Calculated properties

We ran rVV10 on Zr2WSi6 in C222 (on the lattice of Ta2WSi6) and found that its calculated band gap is 0.00 eV. We ran HSE on palladium tetrafluoride in Fdd2 (remark: doubtful) and found that its calculated band gap is 3.09 eV. When GePtS3Se in C2/m is calculated with r²SCAN, the calculated smallest direct gap is 1.139 eV. We ran r2SCAN+SOC on Ru2RhNiAl4 in Pmm2 and found that its density of states within about 0.2 eV of the Fermi level is 0.210 states/eV per atom. When KGeP in R3m is calculated with PET-OMAD-S (machine-learned potential), the volume is 24.7 Å³/atom. We ran MACE-MPA-0 (machine-learned potential) on MgHg2Zn4O7 in R3m and found that its lowest optical phonon at the zone centre (negative if imaginary) is 15.03 cm⁻¹. We ran HSE on AgInZrSe3 in P21/m and found that its formation energy is -0.90 eV/atom. We ran r²SCAN on TiNb2Ta2N5 in P3m1 and found that its density is 10.42 g/cm³, its mean distance to the nearest neighbour is 2.203 Å, its lattice constant a is 2.937 Å, its lattice constant c is 14.20 Å and its mean distance from the Ta site to its 6 nearest neighbours is 2.212 Å. When ordered Sn0.2Si0.8 in C2/m is calculated with r²SCAN, the bulk modulus is 82 GPa. We ran r²SCAN on LaYCo in Immm (+1.6% uniaxial strain along [100]) and found that its volume is 26.3 Å³/atom. We ran GGA-PBEsol on La2Co5PtAl4 in Cmmm and found that its volume is 15.4 Å³/atom. We ran SevenNet-0 (machine-learned potential) on Li3TaS3Te in R3m and found that its elastic constant C44 is 10.62 GPa, its Poisson's ratio (Hill average) is 0.233, its longitudinal speed of sound in a polycrystal is 2.829 km/s, its transverse speed of sound in a polycrystal is 1.670 km/s and its elastic Debye temperature is 176.8 K. We ran GGA-PBEsol on Li2CdSiSe4 in I-42m and found that its calculated smallest direct gap is 1.931 eV. We ran SevenNet-l3i5 (machine-learned potential) on Mn3FeNi2 in P4/mmm (+1.5% biaxial strain in the (110) plane) and found that its energy relative to the unstrained cell is 6.588 meV/atom and its mean in-plane stress, positive in tension is 5.926 GPa. When BaAgBSe3 in C2/m (at 6 GPa) is calculated with r²SCAN (remark: without LO-TO splitting), the highest zone-center phonon is 760 cm-1. We ran r²SCAN on LaAsS2 in Cm and found that its bulk modulus is 24 GPa. When W2MoRu in Fm-3m (on the lattice of Nb2MoRu) is calculated with HSE, the density of states within about 0.2 eV of the Fermi level is 0.851 states/eV per atom and the mean Fermi velocity is 4.594 10⁵ m/s. We ran evGW0@r2SCAN on RbHO in Cmc21 and found that its calculated smallest direct gap is 6.706 eV. We ran r²SCAN on SrIn2O4 in Pnma (+1.6% biaxial strain in the (001) plane, other dimensions held) (remark: without LO-TO splitting) and found that its highest zone-center phonon is 587 cm-1. We ran GGA-PBEsol on Ra2ZrSnO6 in Fm-3m (+1% biaxial strain in the (001) plane) and found that its lowest optical phonon at the zone centre (negative if imaginary) is 88.94 cm⁻¹, its mean electronic relative permittivity is 4.817, its long-wavelength refractive index (mean over directions) is 2.195 and its birefringence (extraordinary less ordinary index) is 0.000. When HgMoN2 in P63mc is calculated with HSE, the formation energy is 0.21 eV/atom. We ran r2SCAN+SOC on Nb2W3Mo4 in P-3m1 and found that its volume is 16.2 Å³/atom. We ran r²SCAN on BaCa2PAs in P4mm and found that its electron effective mass is 0.36 m_e. When HfTaSi2 in P4/mmm is calculated with PET-OMat-S (machine-learned potential) (remark: without LO-TO splitting), the highest zone-center phonon is 317 cm-1. When ordered Mg0.25Cd0.75Se0.25Te0.75 in R3m is calculated with GGA-PBEsol, the volume is 32.2 Å³/atom. As measured, CuBiS2 (Pnma) has a volume of 21.85 Å³/atom (diffraction). When CuBiS2 in I-42d is calculated with HSE, the volume is 24.7 Å³/atom. When K2TlCl3 in Immm (+1.5% biaxial strain in the (100) plane, other dimensions held) is calculated with DSH, the calculated smallest direct gap is 6.704 eV. When InGa5AlP7 in R3m is calculated with GGA-PBEsol (remark: without LO-TO splitting), the highest zone-center phonon is 457 cm-1. We ran vdW-DF3-opt2 on InNiSb in F-43m (remark: without LO-TO splitting) and found that its highest zone-center phonon is 153 cm-1. When ordered Mg0.5Hg0.5BeTe2 in P-42m is calculated with r²SCAN (remark: doubtful: the cell and its end members may not have kept one structure), the energy of mixing from Be3HgTe4 and Mg3HgTe4 in the P-43m structure is 17.34 meV/atom. When K3P in P63/mmc (+3.6% biaxial strain in the (0001) plane, other dimensions held) is calculated with LDA (remark: doubtful: the gap is so narrow that the bands may be crossed or inverted), the calculated band gap is 0.07 eV. We ran QSGW on KBeAs in P-6m2 (on the lattice of KBeP) and found that its calculated smallest direct gap is 2.171 eV.